First-principles data

silver tetrathiophosphate [#31], (100) in-plane biaxial strain of +0.5% / HISS / computed electronic band gap 2.78 eV; vs measured: unstrained Ag3PS4 (Pmn21): band gap = 2.43 eV (powder, diffuse reflectance)
r-BS [R-3m] / PBEsol+D3(BJ) / computed electronic band gap 1.77 eV; vs measured: band gap = 3.1 eV (rhombohedral layered r-BS, powder, 300 K, UV-visible absorption spectroscopy)
PbGeO4 [#14] / PBEsol (remark: doubtful: the cell and its end members may not have kept one structure) / enthalpy of mixing ΔH_mix from the Pa-3 end members PbO2 and GeO2 -0.728 meV/atom
ZrTaV2Ge2 [P4mm] / WC / average DOS within approximately ±0.2 eV of the Fermi level 0.435 states/eV per atom